With GGA-PBEsol, we obtain for zinc-blende Si₀.₅Ge₀.₅ (space group F-43m) (ε_[111] = +2%, uniaxial) a direction-averaged hole mass mh (harmonic mean) of 0.140 m_e, a strain energy of 4.217 meV atom⁻¹ and a stress along the uniaxial loading direction (positive for tension) of 3.144 GPa. With GGA-PBE, we obtain for InGa₅Sb₂As₄ (space group Pm) a formation energy per atom of -0.23 eV per atom. With GGA-PBEsol, we obtain for Li2TaNbO6 (space group C2) (-2% uniaxial strain along [010]) (remark: doubtful) a direction-averaged hole mass mh (harmonic mean) of 1.481 m_e. With rev-vdW-DF2, we obtain for HfGeTi₂O₈ (space group Pmm2) (-2% biaxial strain parallel to (001)) an electron effective mass m* of 0.59 m_e. With DFT-LDA, we obtain for ReTe₂ (space group P-3m1) a formation energy per atom of 0.30 eV per atom. Calculations on marcasite-type RuP₂ with GW (G0W0 from PBE) yield a calculated Eg^dir of 1.491 eV. When unstrained MgCo6Ge6 (P6/mmm) is measured, the volume is 13.27 Å³/atom (diffraction). Calculations on MgCo₆Ge₆ (space group P6/mmm) (ε_[11-20] = +2.4%, uniaxial) with r²SCAN yield a cell volume per atom of 12.9 Å3/atom. Calculations on PbHgSe₂ (space group R-3m) with MACE-MPA-0 (machine-learned potential) (remark: without LO-TO splitting) yield an ω_max(Γ) of 126 1/cm. With rev-vdW-DF2, we obtain for Ba₂ZrSnO₆ (space group Fm-3m) an electron effective mass m* of 0.46 m_e. Experiment gives HfO2 (phase not stated) a formation enthalpy of -271.5 kcal/mol, or -3.924 eV/atom (298 K). Calculations on rutile HfO2 (space group P42/mnm) with GGA-PBE yield a formation energy per atom of -3.52 eV per atom. Calculations on Ca2SrP2O8 (space group R-3m) (+3.6% uniaxial strain along [0001], other dimensions held) with HSE06@PBE yield a calculated band gap of 7.23 eV. In experiments on Li8PtO6 (R-3) at ambient pressure, a = 5.415, c = 15.014 Å (X-ray diffraction). Calculations on Li₈PtO₆ (space group R-3) (under an applied pressure of 10 GPa) with GGA-PBEsol yield a lattice parameter a of 5.274 Å, a unit cell dimension c of 14.47 Å, a theoretical density of 4.952 g/cc, an average nearest-neighbour interatomic distance of 1.857 Å, a shortest O–X distance (X in the first shell) of 1.808 Å and a longest O–X distance (X = first-shell neighbor) of 2.233 Å. Calculations on HfPtSi (space group Pnma) (ε_[001] = -1.5%, uniaxial) with GGA-PBEsol yield a strain energy of 3.537 meV atom⁻¹ and a stress along the uniaxial loading direction (positive for tension) of -4.745 GPa. Calculations on LiAsO₃ (space group R-3c) (+0.5% biaxial strain parallel to (0001)) with GGA-PBEsol yield a calculated Eg^dir of 2.369 eV. With r²SCAN, we obtain for Ta (space group Fm-3m) a density of states N(E) averaged over approximately EF ± 0.2 eV of 1.183 states/eV per atom and a Fermi velocity averaged over the Fermi surface of 5.549 10⁵ m/s. With GGA-PBEsol, we obtain for Cd₃SeTe₂ (space group Imm2) (+2.25% biaxial strain parallel to (001)) a cell volume per atom of 32.5 Å3/atom.